DFT results

Se (C2221), -3% uniaxial strain along [010], other dimensions held / QSGW / calculated energy band gap: 1.61 eV; vs measured: unstrained Se (hexagonal, P3121): band gap 1.79 eV (polycrystal, 298 K, indirect, from fit to absorption edge, photovoltaic absorption edge)
Mn2Ni2PdCu (I4/mmm), I4/mmm order with 56% unlike pairs / r2SCAN / average volume per atom: 12.8 Å³/atom
tetragonal CdPb4S3Se2 (I4/mmm, tetragonal) / LDA / average volume per atom: 25.5 Å³/atom
trigonal CsInSnF6 (P312, trigonal) / PBEsol (remark: doubtful) / hole conductivity effective mass (directional harmonic mean): 3.342 m_e
hexagonal CePdSi (P63/mmc, hexagonal) / PBEsol / elastic constant C44: 40.43 GPa / Voigt-Reuss-Hill Poisson ratio ν_VRH: 0.338 / longitudinal acoustic velocity (polycrystalline average): 4.614 km s⁻¹ / v_t (polycrystal): 2.280 km s⁻¹ / elastic Debye temperature θ_D: 281.5 K
Ag2AuCu5 (Cmmm) / PBEsol / calculated energy band gap: 0.00 eV
Li2BeSiTe4 (P1) / PBEsol / average volume per atom: 28.3 Å³/atom
monoclinic Co4Ni3Ir (P2/m, monoclinic) / PBEsol+SOC / magnetic moment: 1.09 μB/atom
lithium niobate-type magnesium titanate, +1% isotropic strain within the (0001) plane / r2SCAN / average volume per atom: 10.3 Å³/atom; vs measured: unstrained MgTiO3 (R-3): volume 10.25 Å³/atom (diffraction)
monoclinic K2PbCl4 (potassium tetrachloroplumbate(II)) (C2/m, monoclinic), -1.6% isotropic strain within the (001) plane / HSE06 / d_max from Cl to its first coordination shell: 3.317 Å / strain component in the direction normal to (001): 1.260 %
hexagonal NbFe6Ge4Si2 (P6/mmm, hexagonal) / PBEsol (remark: doubtful) / calculated energy band gap: 0.00 eV
tetragonal Y3Os2Au (P4/mmm, tetragonal) / PET-OMat-S (machine-learned potential) (remark: without LO-TO splitting) / highest Γ-point phonon frequency: 205 cm^-1
hexagonal Y2CuAgO4 (P-6m2, hexagonal) / MACE-MPA-0 (machine-learned potential) / VRH shear modulus G: 32.85 GPa / VRH-averaged elastic modulus E: 89.29 GPa / elastic constant C11: 159.9 GPa / elastic constant C12: 57.32 GPa / elastic constant C13: 72.85 GPa / elastic constant C33: 250.9 GPa
monoclinic cadmium metasilicate, +2% [010] uniaxial strain / PET-OMat-S+D3(BJ) (machine-learned potential) / strain energy: 2.436 meV atom⁻¹ / uniaxial stress (+ tensile, − compressive): 3.014 GPa
orthorhombic AgAlSe2 (silver aluminum selenide) (Amm2, orthorhombic) / r2SCAN / average volume per atom: 25.0 Å³/atom; vs measured: AgAlSe2 (I-42d): volume 23.83 Å³/atom (diffraction)
rhombohedral NiBr3 (R-3c, rhombohedral) / PBEsol / density of states within about 0.2 eV of the Fermi energy: 0.982 states/eV per atom